Formula, Symmetry, Case, experiment, Theory, Result
Gd2PdN2, "I4/mmm, no. 139", -, -, r2SCAN, largest atomic moment 6.86 μB; magnetisation 2.09 T; size of the spin polarisation at Fermi level 98 %; lead of parallel spins over the best other order 0.0 meV per magnetic atom
HfZnPN, "R-3m, no. 166", -, -, r2SCAN, density 8.07 g/cm³; energy above competing phases 40 meV/atom; cohesive energy 5.08 eV/atom
spinel Cu2GeO4, -, -, -, r2SCAN+rVV10, density 5.92 g/cm³; energy above competing phases 43 meV/atom; cohesive energy 4.61 eV/atom
MnZn, "Pmma, no. 51", -, -, r2SCAN, density 7.09 g/cm³; cohesive energy 2.46 eV/atom; states at Fermi level 0.33 per eV per atom
Li2EuSiS4, "I-42m, no. 121", -, -, PBE, largest atomic moment 6.85 μB; magnetisation 0.50 T; lead of parallel spins over the best other order 1 meV per magnetic atom
Li4CuAlSe4, "I222, no. 23", -, -, r2SCANh, net moment 0.00 μB/atom
KTaO2(TeO3), "C2/m, no. 12", -, -, r2SCAN, bulk modulus 31 GPa
K2PtP2, "Cmcm, no. 63", -, -, HSE06, theoretical least direct gap 1.26 eV
RbCrMo2O8, P-3m1, -, -, r2SCAN, energy of formation -2.26 eV/atom
BaCuHSe, "P4/nmm, no. 129", -, -, r2SCAN+rVV10, density 5.85 g/cm³; energy above competing phases 259 meV/atom; cohesive energy 3.79 eV/atom
O'3-sodium manganese(III) oxide, -, -, -, r2SCAN, theoretical band gap 1.94 eV
yttrium trichloride, "P6_3/m, no. 176", -, "YCl3 (C2/m): density 2.67 g/cm³, cohesive energy 4.64 eV per atom (heats of formation)", r2SCAN, density 3.34 g/cm³; cohesive energy 4.61 eV/atom
K2Mn3S4, C2/m, -, -, r2SCAN+rVV10, net moment 0.00 μB/atom
Cs2LiSbBr6, "Fm-3m, no. 225", -, -, r2SCAN, electronic permittivity by r2SCAN 3.83
yttrium oxide fluoride, "Pca2_1, no. 29", -, "YOF (R-3m): formation enthalpy -1235 kJ/mol (powder, 298 K, oxide melt drop solution calorimetry)", HSE06, energy of formation -4.05 eV/atom
monoclinic nickel diphosphide, "C2/c, no. 15", -, density 4.576 g/cm³ (x-ray), r2SCAN, density 4.55 g/cm³; cohesive energy 4.22 eV/atom
TlSe-type thallium indium sulfide, -, -, "TlInS2 (layered, C2/c): smallest direct gap 2.58 eV (10 K, absorption and reflection spectroscopy)", HSE06, theoretical least direct gap 1.53 eV; density 6.00 g/cm³; energy above competing phases 26 meV/atom
aluminum oxide hydroxide, "Pmn2_1, no. 31", -, -, HSE06+D3, net moment 0.00 μB/atom
KNa3Mg4F12, Im-3, -, -, r2SCAN, energy of formation -3.52 eV/atom
manganese(IV) oxide, "I4/m, no. 87", -, MnO2 (phase not stated): formation enthalpy -520.1 kJ/mol (298 K), r2SCAN, energy of formation -1.99 eV/atom
CaReMnB6, "Imm2, no. 44", no spin, -, PBE, density 6.67 g/cm³; cohesive energy 6.06 eV/atom; states at Fermi level 0.45 per eV per atom
potassium hexafluoroiodate(V), "R-3, no. 148", -, -, r2SCAN, energy of formation -2.02 eV/atom
AcMnGe, "I4_1md, no. 109", -, -, r2SCAN, theoretical least direct gap 0.32 eV
AlCrO2(OH)2, "P3m1, no. 156", -, -, r2SCAN+rVV10, density 3.69 g/cm³; cohesive energy 5.18 eV/atom